Simulation summary

## In2NSb (P-4m2)
vdW-DF-C09 results
remark: doubtful
electronic DOS in a window of about ±0.2 eV centered on the Fermi energy: 0.389 states/eV per atom
average vF: 5.346 10⁵ m/s

## HfPtS4 (P2/m), +1.6% uniaxial strain parallel to [001]
PBE+D3(BJ) results
cell volume per atom: 20.0 Å³/atom

## Se (C2/m), at a pressure of 1 GPa
DFT (PBE) results
remark: doubtful
electronic DOS in a window of about ±0.2 eV centered on the Fermi energy: 0.183 states/eV per atom

## TiMoN2 (P-6), -1% uniaxial strain parallel to [11-20]
DFT (LDA) results
remark: doubtful
electronic DOS in a window of about ±0.4 eV centered on the Fermi energy: 0.239 states/eV per atom

## PdPtNi2 (R-3m)
EAM (force field) results
cell volume per atom: 12.9 Å³/atom

## Ir2PdNiSi4 (Pm)
DFT (PBEsol) results
electronic DOS in a window of about ±0.2 eV centered on the Fermi energy: 0.264 states/eV per atom

## GeSi3O8 (Immm)
DFT (PBE) results
lattice constant a: 5.515 Å
cell length b: 6.071 Å
c-axis lattice parameter: 6.119 Å
ρ: 4.617 g/cc
average nearest-neighbor distance ⟨dNN⟩: 1.795 Å
min. Si–1NN distance: 1.779 Å

## MoWO6 (P4mm)
DFT (r2SCAN) results
remark: doubtful: it includes the strain energy of another functional's geometry
E_f: -2.18 eV/atom

## Pb2Hg2SeTe3 (Pm), fixed Cd2Hg2SeTe3 cell
DFT (LDA) results
remark: doubtful
electronic DOS in a window of about ±0.2 eV centered on the Fermi energy: 0.098 states/eV per atom

## ZrTiS4 (R-3m)
DFT (r2SCAN) results
lattice constant a: 4.650 Å
c-axis lattice parameter: 17.37 Å
ρ: 4.094 g/cc
average nearest-neighbor distance ⟨dNN⟩: 2.498 Å

## PbS (P63/mmc)
DFT (r2SCAN) results
calculated lowest direct band-gap energy E_dir: 0.209 eV
experiment: PbS (rocksalt, Fm-3m): smallest direct gap 0.41 eV (300 K, direct)

## BaPb2Sn3O9 (P4/mmm)
HSEsol results
calculated VBM–CBM gap: 2.35 eV

## TiSn3S4Se4 (C2/m)
DFT (r2SCAN) results
calculated lowest direct band-gap energy E_dir: 0.431 eV

## InAl2As3 (C222), -0.8% uniaxial strain along [010]
DFT (PBEsol) results
longest Al–X distance (X = first-shell neighbor): 2.481 Å
mean lateral strain ε_lat: 0.279 %

## MgCd3S2Se2 (Amm2)
DFT (PBEsol) results
cell volume per atom: 25.9 Å³/atom

## W4GaAlC2 (P-6m2), -1% uniaxial strain parallel to [0001]
DFT (LDA) results
calculated VBM–CBM gap: 0.00 eV

## trigonal Te
PBEsol+D3 results
cell volume per atom: 32.0 Å³/atom
experiment: volume 33.99 Å³/atom (diffraction)

## Ru2Hg2O7 (Fd-3m)
r2SCAN+rVV10 results
remark: doubtful: it includes the strain energy of another functional's geometry
E_f: -0.89 eV/atom

## MnCoPtNi (Pmmm), +1.5% biaxial strain parallel to (001)
PET-OMat-S (machine-learned potential) results
E(ε) − E(0): 3.846 meV atom⁻¹
mean in-plane stress (negative in compression): 3.227 GPa

## HfTaAl3C4 (P-6m2)
DFT (PBEsol) results
calculated VBM–CBM gap: 0.00 eV

## Pb2NI (R-3m)
DFT (PBEsol) results
cell volume per atom: 24.9 Å³/atom

## SrHg2As2 (I4/mmm)
DFT (LDA) results
electronic DOS in a window of about ±0.2 eV centered on the Fermi energy: 0.394 states/eV per atom

## beta-Si3N4 (P63/m)
DFT (r2SCAN) results
cell volume per atom: 10.4 Å³/atom
experiment: volume 10.40 Å³/atom (295 K, diffraction)

## KSnO3 (P4mm)
DFT (r2SCAN) results
lattice constant a: 3.781 Å
c-axis lattice parameter: 5.776 Å
ρ: 4.138 g/cc
average nearest-neighbor distance ⟨dNN⟩: 2.153 Å
min. Sn–1NN distance: 1.944 Å
longest Sn–X distance (X = first-shell neighbor): 2.027 Å

## K2MoCl3Br3 (R3m)
DFT (PBEsol) results
total magnetic moment per atom: 0.22 μB per atom

## In4Ga4SSe7 (Pm), +1.2% uniaxial strain parallel to [010]
HSE06@PBE results
calculated VBM–CBM gap: 1.11 eV

## V2Zn9Al3 (P-3m1)
DFT (PBE) results
E_f: -0.07 eV/atom

## GeSi7 (R3m), -2.25% biaxial strain parallel to (0001)
MACE-MPA-0 (machine-learned potential) results
cell volume per atom: 20.1 Å³/atom

## MgRh6P4 (P-6m2), biaxially strained by +2% in the (0001) plane, cell otherwise fixed
PET-MAD-S 1.6 (machine-learned potential) results
E(ε) − E(0): 14.58 meV atom⁻¹
mean in-plane stress (negative in compression): 8.181 GPa

## 3C-AlN
PET-MAD-S 1.6 (machine-learned potential) results
cell volume per atom: 10.4 Å³/atom
experiment: AlN (P63mc): volume 10.43 Å³/atom (diffraction)

## akimotoite (MgSiO3) (R-3)
hybrid DFT (HSE06) results
calculated VBM–CBM gap: 8.45 eV
experiment: MgSiO3 (enstatite, Pbca): band gap 8.8 eV (300 K, normal-incidence specular reflectance)

## ReMn5Pt2 (Amm2), -0.8% uniaxial strain parallel to [001]
DFT (PBEsol) results
cell volume per atom: 12.0 Å³/atom